First-principles data

crystal & symmetry & system & functional & remark & ionization energy [eV] & experiment \\
\hline
CdHgTe2 & I-42d & (110) surface, 6.9 Å film & HSE06 & - & 5.5 & - \\
Rb2PdI6 (rubidium hexaiodopalladate(IV)) & Fm-3m & (111) face, d_slab = 12.8 Å & rev-vdW-DF2 & - & 5.4 & - \\
(010)-oriented Ga2AlLi3O6 surface & Cm & d_slab = 13.8 Å & r2SCAN+D3(BJ) & - & 6.1 & - \\
Ga6Se5S & - & neutral Se vacancy (site 4 of 5) in a sheet, 36-atom cell & GAM & doubtful & 5.4 & - \\
(110)-oriented ZnHgSSe surface & P222_1 & d_slab = 8.1 Å & r2SCAN & - & 5.9 & - \\
BiSF & - & nanosheet & PBEsol & doubtful & 7.0 & - \\
(010)-oriented Hg3Cd2STe4 surface & Cm & d_slab = 6.8 Å & HSE06 & - & 5.6 & - \\
(11-20)-oriented BiKSeTe surface & R3m & d_slab = 4.4 Å & r2SCAN & - & 4.6 & - \\
Rb2TeO2F4 & C2/m & (110) surface, 10.4 Å film & HSE06 & - & 6.9 & - \\
MgCd4S2Te3 & R3m & (11-20) surface, 8.8 Å film & r2SCAN & - & 5.8 & - \\
ZrHf3S8 & R-3m & nanosheet, 1 layer thick & r2SCAN+D3(BJ) & - & 6.7 & - \\
SrTiO3 (strontium titanium trioxide) & P2_1/m & (010) face, d_slab = 7.7 Å & HSE12s & - & 6.5 & SrTiO3 (cubic perovskite, Pm-3m): ionisation energy = 7.5 eV ((001) face, photoelectron spectroscopy) \\
Bi2Sb2S3Se3 & Pmc2_1 & nanosheet, 2-layer stack & r2SCAN+D3(BJ)+SOC & doubtful & 5.6 & - \\
In2F3 & C2/m & (010) surface, 6.5 Å film & PBEsol & - & 5.2 & - \\
Ca2NH (dicalcium nitride hydride) & R-3m & (11-20) face, d_slab = 14.1 Å & BEEF-vdW & - & 3.3 & - \\
(010)-oriented K2S2O5 surface & P2_1/m & d_slab = 6.1 Å & HSE06 & - & 6.3 & - \\
(001)-oriented Nb2MgS4 surface & Pnnm & d_slab = 5.0 Å & HSE06 & doubtful & 4.9 & - \\
(10-10)-oriented Rb2FrBr3 surface & P-3m1 & d_slab = 8.6 Å & SG4 & - & 4.8 & - \\
(100)-oriented InCd2NaS4 surface & I-42m & d_slab = 6.0 Å & HSE06 & - & 6.3 & - \\
(11-20)-oriented Cd2NaCsSb2 surface & P-3m1 & d_slab = 7.3 Å & HSE06 & doubtful: this k-mesh is coarse for a metal & 3.8 & - \\
Bi2SSe2 & - & neutral Se vacancy (3-fold site) in a sheet, 35-atom cell & HSE06 & doubtful & 6.0 & - \\
(100)-oriented NiCuSrF6 surface & C2 & d_slab = 5.4 Å & r2SCAN+rVV10 & - & 6.8 & - \\
ZnSiO3 (zinc metasilicate) & Pnc2 & (010) face, d_slab = 7.2 Å & r2SCAN & - & 6.9 & - \\
Ga2TeS & - & nanosheet & HSE12s & - & 6.1 & - \\